Benchmark for C10H16N2O8Pd (P1)

Volume: calculated: rVV10 8.533 Å³/atom; r²SCAN+rVV10 8.26 Å³/atom | measured: 8.65 Å³/atom (200 K, diffraction)